orthorhombic GaZnLa (space group Imm2) by HSE06 => electronic density of states near the Fermi level (within about 0.2 eV) 0.380 states/eV per atom
C40 TiSi2, P = 3 GPa by WC => cell volume per atom 14 Å³/atom; vs measured: TiSi2 (Fddd) at ambient pressure: volume 14.14 Å³/atom (diffraction)
triclinic C8H7BrO2 (space group P-1) by rVV10 => conduction-band effective mass 6.04 m₀
rhombohedral Ba2KO6Br (space group R-3) by PBEsol => bulk modulus K 79 GPa